Computed values

RuIr3O8 [R-3, no. 148] by DFT-PBEsol → volume 10 Å³ per atom
Li2Pb [Fm-3m] by PET-MAD-S 1.6 (machine-learned potential) → formation energy -0.1 eV per atom
In2GaAl3N6 [P3m1, no. 156] by DFT-PBE (remark: doubtful) → static dielectric constant 11
HfTiN [Cmmm, no. 65], ε_biax = -2% in the (100) plane by DFT-PBEsol → lattice constant a 7.033 Å, lattice constant b 7.357 Å, lattice constant c 3.064 Å, density 10.07 g/cm³, mean distance to the nearest neighbour 2.107 Å, shortest distance from N to its first shell of neighbours 2.079 Å
In4GaAs2Sb3 [Cm, no. 8], ε_biax = +1.5% in the (100) plane by DFT (LDA) → computed band gap 0.0 eV
Pb2ZrHfO6 [Pmm2, no. 25], lattice parameters set to Pb2ZrTiO6 values by hybrid DFT (HSE06) → computed band gap 3.2 eV
Ge3Si3N8 [Pm], +0.8% biaxial strain in the (010) plane by DFT-PBEsol → electron effective mass 0.36 electron masses
Cs4TlF5 [C2/m, no. 12] by rev-vdW-DF2 (remark: doubtful) → electron effective mass 1.09 electron masses
ZrWO5 [Pm, no. 6] by DFT (LDA) (remark: doubtful: it includes the strain energy of another functional's geometry) → formation energy -2.9 eV per atom
FeCl2 [R-3m, no. 166] by rev-vdW-DF2 → lowest optical phonon at the zone centre (negative if imaginary) 148.0 cm⁻¹
SnGeSSe [P3m1, no. 156] by DFT-PBEsol → density 5.277 g/cm³, mean distance to the nearest neighbour 2.648 Å, lattice constant a 3.776 Å, mean distance from the Ge site to its 3 nearest neighbours 2.532 Å
high tridymite (SiO2), uniaxially strained by -0.8% along [0001] by Vashishta (force field) (remark: without LO-TO splitting) → highest zone-center phonon 580 cm⁻¹; vs experiment: unstrained SiO2 (P42/mnm): highest zone-centre phonon = 966.2 cm⁻¹ (Raman)